First-principles data

| crystal | symmetry | system | experimental value | method | remark | result |
|---|---|---|---|---|---|---|
| rhombohedral Li7NbO6 | R3, rhombohedral | -1% (0001) biaxial strain | - | GGA-PBEsol | - | volume 9.0 Å³ per atom |
| monoclinic TiPt3SSe7 | Pm, monoclinic | - | - | GGA-PBE | - | density of states within about 0.4 eV of the Fermi level 0.218 states/eV per atom |
| CuScSi2O6 | C2/c | - | - | GGA-PBEsol | - | formation energy -2.60 eV per atom |
| cubic CuGaSi | F-43m, cubic | - | - | GGA-PBE | - | formation energy 0.11 eV per atom |
| cubic BaCaZrTiO6 | F-43m, cubic | - | - | GGA-PBEsol | doubtful | hole mass (harmonic mean over directions) 1.190 m_e |
| Li2CrO4 | Cmcm | - | - | PBE+U | - | hole mass (harmonic mean over directions) 1.967 m_e |
| α-titanium | P63/mmc, hexagonal | - | volume 17.64 Å³/atom (diffraction) | spline MEAM (force field) | - | volume 17.4 Å³ per atom |
| LaNiZn | P-62m | - | - | r²SCAN | - | formation energy -0.37 eV per atom |